First-principles data

Calculations on the neutral H interstitial in CsPd2F5 [C2/c] (32-atom cell, chemical potentials of the pure elements) with DFT (PBEsol) yield a defect formation energy of -0.75 eV.

Calculations on Cu on the Fe site in Na6FeS4 [P6_3mc] (1 out of 4) with DFT (PBEsol) yield a lattice constant a of 8.842 Å, a lattice constant c of 6.834 Å, a mean distance from the doped site to its 4 nearest neighbours of 2.362 Å and a change in volume per atom of -0.128 %.

With HSE06 hybrid DFT, we obtain for neutral Cd on the Te site (site 1 of 2) in Cd6SSe2Te3 [P-4m2] (24-atom cell, chemical potentials of the pure elements) (remark: doubtful: it includes the strain energy of another functional's geometry) a defect formation energy of 3.59 eV.

With r2SCAN meta-GGA, we obtain for Ti5CrRh4 [P4/mmm] an energy of formation of -0.65 eV per atom.

Calculations on neutral Ga on the As site in In3GaP3As [Amm2] (32-atom host supercell) with r2SCAN meta-GGA (remark: doubtful: the moment doesn't fit the electron count, so bands are partly filled on this k-mesh) yield a net spin moment of the cell of 0.778 μB and a largest spin moment on one atom of 0.106 μB.

Calculations on a neutral Cl vacancy in CaTlSbCl6 [P312] (27-atom cell, chemical potentials of the pure elements) with MACE-MPA-0 (machine-learned potential) yield a defect formation energy of 2.28 eV.

With DFT-LDA, we obtain for the (11-20) surface of VMo3Ga2C2 [P3m1] (7.5 Å film) a density of states within about 0.2 eV of the Fermi level of 0.747 states/eV per atom.

Calculations on Ta on the Zr site in Zr2Ti3Ir [R-3m] (1 out of 8) with DFT (PBEsol) yield a density of states within about 0.4 eV of the Fermi level of 1.076 states/eV per atom.

With DFT (PBEsol), we obtain for a neutral Zr vacancy (site 3 of 3) in HfZr5N6 [P-6m2] (48-atom host supercell) a density of states within about 0.4 eV of the Fermi level of 0.260 states/eV per atom.

Calculations on the (110) surface of YAg8 [I4/mmm] (12.4 Å film) with r2SCAN+D3(BJ) yield a work function of 4.06 eV.

Calculations on CaZrV2O8 [I-4m2] with r2SCAN+D3(BJ)-ATM yield an energy of formation of -3.08 eV per atom.

Calculations on Ba2CuO3 [Immm] with r2SCAN+SOC yield a density of states within about 0.4 eV of the Fermi level of 0.122 states/eV per atom.

With r2SCAN meta-GGA, we obtain for SrCa2Zn2 [C2/m] a density of states within about 0.4 eV of the Fermi level of 0.804 states/eV per atom.

With DD-r2SCANH, we obtain for Ni on the In site in WZ indium phosphide (1 out of 18) a calculated widest gap near the Fermi level of 0.493 eV. In the lab, InP (P63mc) shows a band gap of 1.42 eV (nanostructure, 300 K, photoluminescence).

Calculations on Eu on the Ba site in Ba3Au4Al4 [I-42m] (1 out of 9) with DFT (PBEsol) yield a density of states within about 0.4 eV of the Fermi level of 0.794 states/eV per atom, a spin polarisation near the Fermi level of 19.98 %, a net spin moment of the cell of 7.519 μB and a largest spin moment on one atom of 6.862 μB.

Calculations on Hg on the Al site (3-fold site) in LaRhAl5 [P4/mmm] (1 out of 20) with r2SCAN+SOC yield a density of states within about 0.4 eV of the Fermi level of 0.282 states/eV per atom.

With PET-OMat-S+D3(BJ) (machine-learned potential), we obtain for a neutral As vacancy (site 2 of 5) in In4Ga2PAs5 [Pmm2] (24-atom cell, chemical potentials of the pure elements) a defect formation energy of 2.21 eV.

With HSEsol, we obtain for a neutral Sr vacancy in Sr2ZnGa3Al4 [P-4m2] (40-atom cell) a density of states within about 0.4 eV of the Fermi level of 0.246 states/eV per atom.

Calculations on Zn13Fe2S6Se9 [P1] (far pair) with PBEsol+DMFT yield a largest lasting moment of a d shell in the paramagnet of 3.843 μB and a largest instantaneous moment of a d shell of 3.868 μB.

With r2SCAN meta-GGA, we obtain for the (10-11) facet of Au4In2Sb [R-3m] (6.2 Å thick film) (remark: doubtful) a density of states within about 0.2 eV of the Fermi level of 0.336 states/eV per atom.

With HLE17, we obtain for Ir on the Si site in B20 iron monosilicide (6.25% Ir-doped) (remark: doubtful: the moment doesn't fit the electron count, so bands are partly filled on this k-mesh) a net spin moment of the cell of 23.67 μB and a largest spin moment on one atom of 2.325 μB.

Calculations on PdAu2Cu4Sn5 [P3m1] with optB88-vdW yield a density of states within about 0.4 eV of the Fermi level of 0.402 states/eV per atom.

With N12, we obtain for the (100) facet of Cd2HgS3 [Cmc2_1] (12.4 Å thick film) an electron affinity of 4.31 eV.

Calculations on BaCoTaO5 [C2/c] with vdW-DF-C09 yield a net moment of 0.50 μB per atom.